DFT results

Experimentally, unstrained SrTiO3 (cubic perovskite, Pm-3m) has a highest zone-centre phonon of 544 cm⁻¹ (single crystal, 300 K, infrared ellipsometry). rigid-ion Morse (force field) gives cubic perovskite SrTiO₃ ((001) in-plane biaxial strain of +4.5%) (remark: without LO-TO splitting) a highest zone-center phonon of 723 cm-1.
PET-OMat-S (machine-learned potential) predicts that BaBiO₂Cl [Cmcm] ((001) in-plane biaxial strain of +2%) (remark: without LO-TO splitting) has a highest zone-center phonon of 541 cm-1.